delafossite CuGaO2 (space group #166)
functional: DFT (PBEsol)
volume: 10.9 Å³/atom
experimental value: volume = 11.32 Å³/atom (diffraction)

ceria (CeO2)
functional: MS-PBEl
volume: 13.5 Å³/atom
experimental value: volume = 13.20 Å³/atom (diffraction)

hexagonal TiMgGa (space group #194)
functional: DFT (LDA)
volume: 16.2 Å³/atom

tetragonal Co4Mn2GaSi (space group #123), 1/1 superlattice
functional: DFT (LDA)
volume: 10.7 Å³/atom

orthorhombic Sc2CoNiZn2 (space group #51), 1/1 superlattice
functional: DFT (r2SCAN)
volume: 14.8 Å³/atom

orthorhombic Mn10FeCo (space group #65), 2/2 superlattice
functional: MEAM (force field)
volume: 12.2 Å³/atom

tetragonal CsRbAg2Cd2Se4 (space group #115), 2/2 superlattice
functional: MACE-MPA-0+D3(BJ) (machine-learned potential)
volume: 27.8 Å³/atom

Hf4RuRh3 (space group Amm2)
functional: r2SCAN+D3(BJ)
volume: 17.2 Å³/atom

NiGe2 (space group Fm-3m)
functional: DFT (LDA)
volume: 14.7 Å³/atom

tetragonal Hf2SiGeO8 (space group #119), 1/1 superlattice
functional: DFT (PBEsol)
volume: 11.1 Å³/atom

rhombohedral Mg2PdCu3 (space group #166)
functional: EAM (force field)
volume: 15.7 Å³/atom

orthorhombic BaSrCuO3 (space group #47), 1/1 superlattice
functional: hybrid DFT (HSE06)
volume: 15.8 Å³/atom